Computed values

Crystal  Space group  Case  Method  Average volume per atom [A^3/atom]  measured
monoclinic CuNbO₃  P2₁/c  +1.6% (100) biaxial strain  MACE-MPA-0 (machine-learned potential)  11.8  unstrained CuNbO3 (C2/m): volume = 13.54 Å³/atom (diffraction)
hexagonal Mg₂CdBN₃  P6₃/mmc  -  GGA-PBEsol  13.6  -
Co7Si  Fm-3m  -  PET-OMat-S (machine-learned potential)  10.7  -
orthorhombic Pt₁₀PbGe  Pmmm  -  r²SCAN+rVV10  15.7  -
rhombohedral Pb₃SnSe₄  R3̄m  -  PET-OMAD-S (machine-learned potential)  27.9  -
orthorhombic MgRh₄Al₃  Cmmm  -  PET-OMAD-S (machine-learned potential)  13.4  -
tetragonal Cu₂BiInSe₄  I4̄2m  -  r²SCAN  26.2  -
orthorhombic Ba₃SiS  Imma  -  GGA-PBEsol  38.6  -
rhombohedral GeSi₇  R3̄m  +0.8% (0001) biaxial strain  GFN1-xTB (tight binding)  23.6  -
monoclinic ZnPb₂S₂Se  C2  -  vdW-DF2  28.6  -
trigonal Nb₄Ta₃Mo₂  P3̄m1  -  HSE  17.3  -
tetragonal Rb₃OsS₄  I4/mmm  -  GGA-PBEsol  28.2  -
double perovskite LiLa₂NbO₆  -  +1.2% (001) biaxial strain  r²SCAN  13.0  -
tetragonal Cd₃Zn₂S₃Te₂  I4̄m2  -  r²SCAN  26.6  -
tetragonal NaAg₃HfS₄  P4̄2m  -  HSE  25.6  -
trigonal V₂Sn₃S₃Se₇  P3m1  -  r²SCAN+D3(BJ)  23.0  -
Al4BN4As  R3m  -  GGA-PBEsol  11.4  -
tetragonal La₂PdCdSb₂O₂  P4̄m2  -  GGA-PBEsol  21.3  -
triclinic Rb₂Sb₂TeSe₃  P1  -  MACE-MPA-0 (machine-learned potential)  40.1  -
tetragonal MgCdTe₂  P4̄m2  -  GGA-PBEsol  33.8  -
orthorhombic InS  Pnnm  -3% strain applied along the [100] axis  r²SCAN  24.4  unstrained InS (Pnnm): volume = 23.29 Å³/atom (diffraction)
tetragonal AgZnNbO₄  I4̄  -  GGA-PBEsol  16.1  -
Th4N2Bi2SO  C222  -  GGA-PBEsol  22.7  -
tetragonal CrCu₃  I4/mmm  -  PET-OMat-S (machine-learned potential)  12.6  -
trigonal Ti₂N₂S  P3̄m1  -  r²SCAN+D3(BJ)  11.9  -
cubic Nb₄GaS₈  F4̄3m  -  TM  19.0  volume = 19.14 Å³/atom (293 K, diffraction)
tetragonal Pt₅InGe  P4/mmm  -  PET-OMAD-S (machine-learned potential)  16.1  -
In4GaAlAs6  Cm  +0.8% biaxial strain in the (001) plane  PET-MAD-S 1.6+D3(BJ) (machine-learned potential)  26.3  -
tetragonal HfPd₂In  P4/mmm  -1.5% strain applied along the [100] axis  r²SCAN  18.0  -
orthorhombic C₂N₂Te₂  P2₁2₁2₁  -  rev-vdW-DF2  23.1  -
In5GaAlN7  R3m  -1.5% uniaxial strain along [0001]  r²SCAN  11.5  -
monoclinic Be₂Sn₂P₃As  C2  -  rVV10  21.1  -